According to WC, rhombohedral CdZnSeTe (R3m, no. 160) has a heat of formation of -0.43 eV per atom.

At the r2SCAN+rVV10 level, orthorhombic Ti2SSe3 (Pmm2, no. 25) shows a heat of formation of -1.23 eV per atom.

At the r2SCAN meta-GGA level, orthorhombic Pd2Bi (Cmc2_1, no. 36) (on the lattice of Pd2Sb) shows a bulk modulus of 173 GPa.

At the PET-OMat-S (machine-learned potential) level, rhombohedral Hg3Zn4S3Te4 (R3m, no. 160) shows a heat of formation of -0.34 eV per atom.

According to DFT (PBEsol), orthorhombic VFeAs2 (Pmc2_1, no. 26) (spins up-up-down-down) has a near-Fermi-level density of states (DOS, window half-width ≈ 0.4 eV) of 0.884 states/eV per atom, a largest atomic spin magnetic moment of 1.183 Bohr magnetons and an energy referenced to the calculation started from parallel spins of 20.54 meV per Fe atom.

At the DFT (PBEsol) level, rhombohedral RuGaO3 (R-3, no. 148) shows a net magnetic moment μ of 0.20 μB/atom.

At the r2SCAN meta-GGA level, cubic Pb7SnSe8 (Fm-3m, no. 225) (-0.5% biaxial strain in the (001) plane) shows a V/N of 28.9 A^3/atom.

At the r2SCAN+D3(BJ) level, triclinic C24H12Cl4N4O2S8 (P-1, no. 2) (at 3 GPa) shows a longest S–X distance (X = first-shell neighbor) of 1.740 Å and a ΔV/V_0 of -11.94 %.

According to HSE06 hybrid DFT, ZrMoWN3 (Imm2) (remark: doubtful: it includes the strain energy of another functional's geometry) has a heat of formation of -0.43 eV per atom.

According to r2SCAN meta-GGA, eta-AuSn4 (Ccce, no. 68) has a V/N of 25.5 A^3/atom. As measured, AuSn4 (Aea2) has a volume of 24.84 Å³/atom (diffraction).

At the r2SCAN meta-GGA level, monoclinic NbAu6Ag (C2/m, no. 12) (-1.2% uniaxial strain along [001]) shows a near-Fermi-level density of states (DOS, window half-width ≈ 0.2 eV) of 0.425 states/eV per atom, a ΔE vs. the undeformed cell of 0.556 meV atom⁻¹ and a uniaxial stress (+ tensile, − compressive) of -0.801 GPa.

At the DFT (PBEsol) level, TiRuPtZn (F-43m) shows a V/N of 13.9 A^3/atom.

According to DFT (PBEsol), monoclinic MgZnO2 (Cm, no. 8) has a V/N of 11.9 A^3/atom.

According to HLE17, tetragonal Co8Pt (I4/mmm, no. 139) (+1% uniaxial strain along [110]) has a net magnetic moment μ of 1.59 μB/atom.

According to HSE12s+SOC, tetragonal MoNi5Si6 (P4mm, no. 99) has a near-Fermi-level density of states (DOS, window half-width ≈ 0.4 eV) of 0.266 states/eV per atom.

At the DFT-LDA level, In2B4PSb5 (P3m1) shows a near-Fermi-level density of states (DOS, window half-width ≈ 0.4 eV) of 0.311 states/eV per atom.